First-principles data

1. ScICl4 (space group C2/c, No. 15): r2SCAN+rVV10 pressure dependence of the mean index of refraction d⟨n⟩/dP 72.20 10⁻³ per GPa, maximum acousto-optic figure of merit M_2 for longitudinal waves 97.01 10⁻¹⁵ s³/kg, highest value of the Brillouin figure n⁷p²/(ρv) 1843.2 10⁻⁹ m² s/kg
2. ZrF4 (space group C2/c): hybrid DFT (HSE06) calculated band-gap energy 7.04 eV
3. Ti3Ga5 (space group Pmmm, No. 47): DFT (r2SCAN) average volume per atom 15.4 Å³ per atom
4. Zn4TeCl6 (space group R3, No. 146): r2SCAN+rVV10 crystal density 3.43 g/cm3, energy above the convex hull of competing phases 26 meV/atom, cohesion energy 2.79 eV per atom
5. NaGaSi2 (space group I-42d): DFT (PBE) formation enthalpy -0.02 eV per atom
6. BaAu2GeSe4 (space group I222): PBE, averaged at 300 K mean hole effective mass m_h* 0.57 m_0
7. wurtzite indium antimonide (space group P63mc, No. 186): HSE06+D3 (remark: without LO-TO splitting) maximum zone-center phonon frequency (no LO-TO splitting) 189 cm⁻¹ [observed: InSb (F-43m): highest zone-centre phonon = 179.5 cm⁻¹ (300 K, THz-TDS and far-FTIR reflectivity)]
8. Ag2CuTaSe4 (space group P-42m, No. 111): PBE, averaged at 300 K mean hole effective mass m_h* 0.92 m_0